W3Tc7CoSi5 in R3m
functional: r2SCAN
volume: 13 Å³/atom

TaAg3Po4 in P-43m
functional: r²SCAN+rVV10
ΔHf: 0.0 eV/atom

Si3O3N2 in Cc
functional: r2SCAN
ρ: 2.75 g/cc
energy above the lowest-energy combination of other phases: 16 meV per atom
E_coh per atom: 6.27 eV/atom

BaSrTa2O7 in Immm
functional: r2SCAN
volume: 14 Å³/atom
observed: volume = 14.35 Å³/atom (diffraction)

Al2BiSb in Pmc2_1
functional: r2SCAN
ΔHf: -0.1 eV/atom

TeO3 in Pnma
functional: r2SCAN
volume: 12 Å³/atom
observed: TeO3 (R-3c): volume = 11.35 Å³/atom (diffraction)

ScMoO4 in Pbcn
functional: r²SCAN+U
ρ: 4.92 g/cc
energy above the lowest-energy combination of other phases: 37 meV per atom

Rb8Hg2Al5VTe16 in P-42m
functional: r²SCAN+rVV10
total magnetic moment per atom: 0.0 Bohr magnetons per atom

As2Se2S in C2/m, (102) surface
functional: r²SCAN+rVV10
γ_surf: 0.2 J m⁻²

HfAuAl in F-43m, elements: metals
functional: r2SCAN
lowest antisite pair formation energy: 2.49 eV

Ga2Si2O7 in C2/c
functional: HSE06
computed minimum vertical gap between the valence and conduction bands: 5.98 eV

T-CuO
functional: r²SCAN+U+rVV10
ΔHf: -0.7 eV/atom
observed: CuO (C2/c): formation enthalpy = -156 kJ/mol (298 K, NIST-JANAF thermochemical tables)

ordered Ba0.25Sr0.75Cu3O4 (011) surface in Immm
functional: r2SCAN
γ_surf: 1.0 J m⁻²

BaNbF7 in Pa-3
functional: r2SCAN
modulus of rigidity: 26 GPa
Young's modulus: 66 GPa

Ta3In2C2 in P-3m1
functional: r2SCAN
volume: 16 Å³/atom

Ga7As3O18 in P-1
functional: HSE06
computed minimum vertical gap between the valence and conduction bands: 3.56 eV
computed band gap in the presence of spin-orbit coupling: 3.56 eV

TaMo7Ge4Si12 in I4/mmm
functional: r2SCAN
computed energy band gap: 0.0 eV

ordered MnCoNiGe0.25Si0.75 in Cmmm
functional: r2SCAN
volume: 11 Å³/atom

BiScCrO7 (0001) surface in P-3
functional: HSE06, as a correction to r²SCAN+rVV10
HSE06 ionization potential: 9.85 eV
HSE06 electron affinity of the most stable surface: 7.78 eV

ordered CdTe0.75S0.25 in Pmm2
functional: HSE06
computed energy band gap: 1.4 eV

Li4CaCr3O12 in I-4
functional: r2SCAN
volume: 13 Å³/atom

orthorhombic GeSe
functional: r²SCAN+D4
B0: 26 GPa
observed: bulk modulus = 37.9 GPa

PmCd2F7 (0001) surface in P6_3/mmc
functional: r²SCAN+rVV10
γ_surf: 0.8 J m⁻²

Na4Mg5Al2SiP8 in P1
functional: HSEsol
computed minimum vertical gap between the valence and conduction bands: 2.39 eV
ρ: 2.20 g/cc
energy above the lowest-energy combination of other phases: -12 meV per atom

Al2W3N6 in Cm
functional: r2SCAN
ρ: 10.46 g/cc
energy above the lowest-energy combination of other phases: 232 meV per atom
E_coh per atom: 6.18 eV/atom

AcSn3 in P6_3/mmc
functional: r2SCAN
computed energy band gap: 0.0 eV

Na4Bi3TaO12 in R-3
functional: HSE06
computed energy band gap: 2.8 eV

Be3SiPS2Cl3 in I2_12_12_1
functional: r²SCAN+rVV10
B0: 48 GPa

Ca7TiN6 in Ibam
functional: r2SCAN
B0: 91 GPa

NaTh2Ga2Ge2N2 (0001) surface in P-3m1
functional: r2SCAN
γ_surf: 0.3 J m⁻²

RhAsSe in P2_13
functional: r²SCAN+rVV10
volume: 18 Å³/atom

PbZrO4 in P2/c
functional: r2SCAN
Young's modulus: 162 GPa